According to PET-OMat-S+D3(BJ) (machine-learned potential), FeB2 [Pnma] (-1% biaxial strain in the (010) plane) has a V/N of 6.9 Å³ per atom. As measured, unstrained FeB2 (P6/mmm) has a volume of 8.12 Å³/atom (diffraction). According to DFT-PBE, BaSrSb4O12 [P2/m] (-1.5% biaxial strain in the (001) plane) has a V/N of 15.5 Å³ per atom. At the rev-vdW-DF2 level, HfTiSe3Te [P21/m] shows a V/N of 24.4 Å³ per atom. At the DFT (LDA) level, CoNiCuAl3 [Amm2] shows a V/N of 11.6 Å³ per atom. According to SevenNet-0 (machine-learned potential), Hf2TiNbN4 [Cmmm] has a V/N of 11.1 Å³ per atom. At the PET-OMat-S (machine-learned potential) level, Sc2Ni2SnTe [R3m] (at 3 GPa) shows a V/N of 18.7 Å³ per atom. At the DFT-PBEsol level, HfNiGe [F-43m] (-2% biaxial strain in the (001) plane) shows a V/N of 15.7 Å³ per atom. At the DFT (LDA) level, Ca2ScTaO6 [P4/mmm] shows a V/N of 12.5 Å³ per atom.